- F6HgPb (R-3), using the HgRhF6 cell parameters: hybrid DFT (HSE06) computed bandgap 3.3 eV
- TiSe2 (R-3m): hybrid DFT (HSE06) computed bandgap 0.0 eV; vs experimental value: TiSe2 (1T, normal (undistorted) phase, P-3m1): band gap = 0.08 eV (single crystal, ARPES)
- Ge2IrTa2 (P4/mbm): BEEF-vdW computed bandgap 0.0 eV
- Hg3Ru2Y (P6/mmm), using the YRu2Zn3 cell parameters: rev-vdW-DF2 computed bandgap 0.0 eV
- Co2Ga3Zr3 (P-62m), strained +6.75% in shear between [1-100] and [0001]: hybrid DFT (HSE06) computed bandgap 0.0 eV
- Co2Mg3Y2 (C2/m), (010) in-plane biaxial strain of +4.5%: DFT (PBEsol) computed bandgap 0.0 eV
- I4Na2Pb (Imma), Imma-type order, 62% pairs of dissimilar atoms: hybrid DFT (HSE06) computed bandgap 2.0 eV
- CsS2Sc (P6_3/mmc), using the CsTmS2 cell parameters: DFT-LDA computed bandgap 1.6 eV